Calculated properties

ordered Ge0.75Si0.25O2 (No. 10), +1.6% biaxial strain in the (010) plane
functional: PBEsol
a-axis length: 4.444 Å
b lattice parameter: 2.818 Å
unit-cell edge length c: 8.911 Å
density: 5.564 g cm⁻³
avg. NN distance r_NN: 1.851 Å
min. O–1NN distance: 1.819 Å

Ge3Sb2Se3Te3 (No. 12)
functional: PBE
a-axis length: 12.99 Å
b lattice parameter: 5.959 Å
unit-cell edge length c: 8.358 Å
density: 5.791 g cm⁻³
avg. NN distance r_NN: 2.849 Å
β (conventional cell): 106.6 °

MnPt5Ni6 (No. 123), -2% biaxial strain in the (001) plane
functional: r2SCAN
a-axis length: 2.662 Å
unit-cell edge length c: 21.75 Å
density: 14.89 g cm⁻³
avg. NN distance r_NN: 2.603 Å
min. Pt–1NN distance: 2.615 Å
maximum first-shell Pt–neighbour separation r_max: 2.662 Å

IrNiCuAl (No. 99)
functional: PBEsol
a-axis length: 2.926 Å
unit-cell edge length c: 5.724 Å
density: 11.57 g cm⁻³
avg. NN distance r_NN: 2.482 Å

Ta2W2Se7Te (No. 156)
functional: PBE+D3(BJ)
a-axis length: 3.380 Å
unit-cell edge length c: 25.61 Å
density: 9.239 g cm⁻³
avg. NN distance r_NN: 2.582 Å

L10 VIr (No. 123), -0.75% biaxial strain in the (001) plane
functional: PBEsol
a-axis length: 2.700 Å
unit-cell edge length c: 3.681 Å
density: 15.04 g cm⁻³
avg. NN distance r_NN: 2.652 Å
min. V–1NN distance: 2.652 Å
maximum first-shell V–neighbour separation r_max: 2.700 Å
lab value: unstrained VIr (P4/mmm): a = 2.77, c = 3.651 Å (diffraction)

Zr3Ge3N8 (No. 146), +2% biaxial strain in the (0001) plane
functional: r2SCAN
a-axis length: 9.693 Å
unit-cell edge length c: 6.803 Å
density: 5.433 g cm⁻³
avg. NN distance r_NN: 1.895 Å
min. Zr–1NN distance: 2.010 Å
maximum first-shell Zr–neighbour separation r_max: 2.180 Å

HfWTi2O8 (Imm2), -1.6% uniaxial strain along [010]
functional: r2SCAN
a-axis length: 6.579 Å
b lattice parameter: 6.569 Å
unit-cell edge length c: 6.171 Å
density: 7.297 g cm⁻³
avg. NN distance r_NN: 1.976 Å
min. Ti–1NN distance: 1.972 Å

LaCr6Sn5 (No. 166)
functional: PBE
a-axis length: 5.538 Å
unit-cell edge length c: 49.21 Å

NdNiIn4 (Cmcm)
functional: PBE
a-axis length: 4.482 Å
b lattice parameter: 16.86 Å
unit-cell edge length c: 7.288 Å

Sr2H2ClBr (No. 99), at 4 GPa
functional: PBEsol
a-axis length: 4.028 Å
unit-cell edge length c: 6.783 Å
density: 4.415 g cm⁻³
avg. NN distance r_NN: 2.615 Å
min. H–1NN distance: 2.404 Å
maximum first-shell H–neighbour separation r_max: 2.415 Å

RuIrCo (No. 156), -0.75% biaxial strain in the (0001) plane
functional: PBEsol
a-axis length: 2.623 Å
unit-cell edge length c: 6.345 Å
density: 15.46 g cm⁻³
avg. NN distance r_NN: 2.552 Å
min. Ir–1NN distance: 2.590 Å
maximum first-shell Ir–neighbour separation r_max: 2.683 Å

HfNb2N3 (No. 164)
functional: PBEsol
a-axis length: 3.118 Å
unit-cell edge length c: 7.669 Å
density: 10.45 g cm⁻³
avg. NN distance r_NN: 2.204 Å

HfSnGe3SiN8 (No. 6)
functional: PBE
a-axis length: 8.164 Å
b lattice parameter: 3.194 Å
unit-cell edge length c: 8.257 Å
density: 5.677 g cm⁻³
avg. NN distance r_NN: 1.850 Å
β (conventional cell): 117.1 °

Al2PAs (R3m), -3% biaxial strain in the (0001) plane
functional: PBEsol
a-axis length: 3.823 Å
unit-cell edge length c: 19.65 Å
density: 3.201 g cm⁻³
avg. NN distance r_NN: 2.365 Å
min. P–1NN distance: 2.351 Å
maximum first-shell P–neighbour separation r_max: 2.364 Å

Ga4P3As (Amm2), at 1.5 GPa
functional: PBE
a-axis length: 3.911 Å
b lattice parameter: 7.819 Å
unit-cell edge length c: 11.05 Å
density: 4.391 g cm⁻³
avg. NN distance r_NN: 2.380 Å
min. As–1NN distance: 2.427 Å

Cd2CoWO6 (No. 14)
functional: PBE+U
a-axis length: 5.436 Å
b lattice parameter: 5.568 Å
unit-cell edge length c: 9.594 Å
β (conventional cell): 124.3 °

ordered Ba0.5Ca0.5F2 (No. 123)
functional: r2SCAN
a-axis length: 4.073 Å
unit-cell edge length c: 5.962 Å
density: 4.255 g cm⁻³
avg. NN distance r_NN: 2.464 Å
min. F–1NN distance: 2.433 Å
maximum first-shell F–neighbour separation r_max: 2.880 Å

Ti6Co16Ge7 (Fm-3m)
functional: PBE
a-axis length: 11.31 Å

Mn3Fe3C (Fd-3m)
functional: PBE
a-axis length: 10.66 Å

Nb2C (No. 164), +0.75% uniaxial strain along [11-20]
functional: PBE
a-axis length: 3.124 Å
unit-cell edge length c: 4.975 Å
density: 7.761 g cm⁻³
avg. NN distance r_NN: 2.183 Å
min. C–1NN distance: 2.183 Å
maximum first-shell C–neighbour separation r_max: 2.200 Å
lab value: unstrained Nb2C (Mo2C type, P-3m1): a = 3.122, c = 4.964 Å, density 7.85 g/cm³ (x-ray)

rock-salt TaC (Fm-3m), -1% uniaxial strain along [111]
functional: PBE
a-axis length: 4.471 Å
density: 14.34 g cm⁻³
avg. NN distance r_NN: 2.236 Å
min. Ta–1NN distance: 2.236 Å
maximum first-shell Ta–neighbour separation r_max: 2.236 Å
average lateral strain: 0.292 %
lab value: unstrained TaC (NaCl type, Fm-3m): density 14.5 g/cm³ (X-ray density); unstrained TaC (fcc, Fm-3m): a = 4.46 Å

Mg3Mn3Al7 (No. 194)
functional: PBE
a-axis length: 7.841 Å
unit-cell edge length c: 7.936 Å

K2Sn2AsSb (No. 156), -1% uniaxial strain along [1-100]
functional: PBE
a-axis length: 4.301 Å
unit-cell edge length c: 13.09 Å
density: 4.031 g cm⁻³
avg. NN distance r_NN: 3.050 Å
min. Sn–1NN distance: 2.795 Å
maximum first-shell Sn–neighbour separation r_max: 2.902 Å

ScInGa2O6 (P-3m1)
functional: PBEsol
a-axis length: 3.311 Å
unit-cell edge length c: 11.88 Å
density: 5.816 g cm⁻³
avg. NN distance r_NN: 1.980 Å

NbWAl10 (No. 149), +0.75% biaxial strain in the (0001) plane
functional: PBE
a-axis length: 4.994 Å
unit-cell edge length c: 8.943 Å
density: 4.700 g cm⁻³
avg. NN distance r_NN: 2.773 Å
min. Nb–1NN distance: 2.806 Å
maximum first-shell Nb–neighbour separation r_max: 2.883 Å

Tm12Mn5Sb (No. 71)
functional: PBE
a-axis length: 9.331 Å
b lattice parameter: 9.486 Å
unit-cell edge length c: 9.755 Å

hP12-WB2
functional: PBEsol
a-axis length: 3.000 Å
unit-cell edge length c: 13.94 Å
density: 12.56 g cm⁻³
avg. NN distance r_NN: 1.932 Å
lab value: a = 2.983, c = 13.879 Å (X-ray diffraction); WB2 (hexagonal): density 12.75 g/cm³

TaNb5AsP5 (No. 8)
functional: PBEsol
a-axis length: 11.83 Å
b lattice parameter: 3.328 Å
unit-cell edge length c: 10.04 Å
density: 7.668 g cm⁻³
avg. NN distance r_NN: 2.524 Å
β (conventional cell): 106.4 °

ordered Cd0.5Hg0.5O (No. 123)
functional: PBEsol
a-axis length: 3.374 Å
unit-cell edge length c: 4.755 Å
density: 10.58 g cm⁻³
avg. NN distance r_NN: 2.378 Å

SnO (No. 36)
functional: rev-vdW-DF2
a-axis length: 4.599 Å
b lattice parameter: 5.159 Å
unit-cell edge length c: 12.14 Å
density: 6.214 g cm⁻³
avg. NN distance r_NN: 2.162 Å
lab value: a = 5, b = 5.72, c = 11.12 Å (diffraction, on the paper's own axes); SnO (tetragonal, P4/nmm): density 6.45 g/cm³ (298 K)

TaTiRu3Co3 (No. 99), -2% biaxial strain in the (001) plane
functional: r2SCAN
a-axis length: 3.650 Å
unit-cell edge length c: 7.634 Å
density: 11.58 g cm⁻³
avg. NN distance r_NN: 2.558 Å
min. Co–1NN distance: 2.534 Å
maximum first-shell Co–neighbour separation r_max: 2.677 Å